Al3S4 in No. 227 / MACE-MPA-0 (machine-learned potential) / ΔHf: -0.93 eV per atom
Mo4Ru2NiAl9 in No. 99 / vdW-DF-C09 / density of electronic states g(E) within roughly 0.4 eV on either side of the Fermi level: 0.529 states/eV per atom
zinc-blende CdSe in F-43m / LDA (remark: doubtful: it includes the strain energy of another functional's geometry) / E − E(NiAs-type): -112.1 meV/atom
CeFe2In3 in No. 191 / PBEsol (remark: doubtful) / density of electronic states g(E) within roughly 0.4 eV on either side of the Fermi level: 1.927 states/eV per atom / maximum local spin moment: 2.310 Bohr magnetons
AuCu5 in No. 59, +1.5% uniaxial strain along [001] / PET-OMat-S (machine-learned potential) / cell volume per atom: 12.9 Å³ per atom
Pd2P in No. 36 / PBEsol (remark: without LO-TO splitting) / highest phonon wavenumber at q = 0 (without LO–TO splitting): 394 cm⁻¹
Fe3CoSi4 in No. 146, +1.2% biaxial strain in the (0001) plane / WC / density of electronic states g(E) within roughly 0.2 eV on either side of the Fermi level: 0.819 states/eV per atom / spin polarisation in the vicinity of the Fermi level: 8.10 % / maximum local spin moment: 0.550 Bohr magnetons
RuAgCo2Al4 in No. 139 / HSE12s / cell volume per atom: 12.7 Å³ per atom
cubic lanthanum aluminate / HSE06+BSE / reflectance R at λ = 589 nm: 12.80 % / index of refraction at 589 nm: 2.114; vs experiment: LaAlO3 (R-3c): refractive index = 2 (at 1240 nm, spectroscopic ellipsometry)
cubic tungsten trioxide, +3% shear strain between [110] and [001] / r2SCAN / computed energy band gap: 0.90 eV; vs experiment: unstrained WO3 (P21/c): band gap = 2.8 eV (approximate)
BaTaIrO6 in No. 149 / PBEsol / B0: 96 GPa
ReTi2S2Se4 in No. 156 / v2-sregTM / density of electronic states g(E) within roughly 0.2 eV on either side of the Fermi level: 0.395 states/eV per atom
NiOF3 in No. 12, -2.4% uniaxial strain along [010] / HSEsol (remark: doubtful: the run may have ended in a false, metastable or unconverged electronic or spin state) / maximum local spin moment: 1.177 Bohr magnetons
Fe3N8 in R-3m, spins parallel / LDA / maximum local spin moment: 1.117 Bohr magnetons
Au2Pb3 in P63/mmc, -0.5% biaxial strain in the (0001) plane / r2SCAN / out-of-plane strain normal to (0001): 0.781 %
ZrTaSTe3 in No. 156, +3% biaxial strain in the (0001) plane, other dimensions held / optB88-vdW / density of electronic states g(E) within roughly 0.2 eV on either side of the Fermi level: 0.724 states/eV per atom / strain-induced change in total energy: 16.26 meV/atom / ⟨σ∥⟩ (tension positive): 3.098 GPa